First-principles data

PBE predicts that L21 Ru2VGe has a lattice constant a of 6.025 Å.
BLYP predicts that L12 FeNi3 [Pm-3m] has a bulk modulus of 169 GPa.
r2SCAN0 predicts that tetragonal lithium yttrium fluoride has an isotropic shear modulus of 35.8 GPa, an isotropic Young's modulus of 94.8 GPa, an isotropic Poisson's ratio of 0.325, an elastic constant C11 of 130 GPa, an elastic constant C12 of 59.4 GPa and an elastic constant C13 of 67.1 GPa. In experiments on it, the shear modulus is 32 GPa, the Young's modulus is 76 GPa (laser rod material), the Poisson's ratio is 0.33 (tetragonal), the C11 is 121 GPa (ultrasonic), the C12 is 60.9 GPa (single crystal) and the C13 is 52.6 GPa (tetragonal, single crystal, 298 K).
AFQMC, under hydrostatic pressure gives Be4Si2O7(OH)2 [Cmc21] (on the r2SCAN structure) (remark: in a supercell of 34 atoms, carried to the infinite crystal by the RPA) a bulk modulus of 73 GPa. Experiment gives Be4Si2O7(OH)2 (Cmc21) a bulk modulus of 70 GPa (bertrandite, single crystal, isothermal, static compression).
HSE06 gives molybdenum(III) sulfide (Mo2S3) [P2_1/m, No. 11] a formation energy of -0.77 eV/atom. Measurements on Mo2S3 (P21/m) find a formation enthalpy of -407.1 kJ/mol, or -0.8439 eV/atom (monoclinic, 298 K).
PBE+D3 predicts that bismuth tellurium iodide (BiTeI) [P3m1, No. 156] has a formation energy of -0.35 eV/atom. In the lab, BiTeI (P3m1) shows a formation enthalpy of -82.58 kJ/mol (298 K, EMF data of Aliev and Babanly 2008).
HSE06+D3 gives Rb2In2(Te4O10)(TeO3)2 [P-1, No. 2] a calculated band gap of 4.34 eV.
optB86b-vdW predicts that fluorite-type AuIn2 has a longitudinal speed of sound of 2.95 km/s, a transverse speed of sound of 1.37 km/s and a Debye temperature of 159 K. When it is measured, the Debye temperature is 187 K (CaF2 type, calorimetric, from 1.4-4.2 K heat capacity, low-temperature calorimetry).